DFT results

## AlHfIrOs (F4̄3m)
WC results
average volume per atom: 15.3 A^3/atom

## KInO2 (P63/mmc)
PET-OMAD-S (machine-learned potential) results
bulk modulus: 92 GPa

## CaInO2I (C2/m)
LDA results
average volume per atom: 19.7 A^3/atom

## LaPtSi (I41md), -1% biaxial strain in the (001) plane
r2SCAN results
computed Eg: 0.00 eV
lab value: unstrained LaPtSi (tI12, I41md): band gap = 0 eV (a metal, no gap)

## AlB2-type vanadium diboride
TPSS results
average volume per atom: 7.7 A^3/atom
lab value: volume = 7.82 Å³/atom (diffraction)

## F₆OsRb (R3̄m)
r2SCAN+SOC results
computed Eg: 1.76 eV

## AlMg₂NbO₆ (Fm3̄m)
GW (G₀W₀@HSE06) results
median photon energy of the optical transitions: 9.880 eV

## BiGe₂SbSe₅ (Cm)
GW (G₀W₀@HSE06) results
computed direct gap Eg,dir: 0.562 eV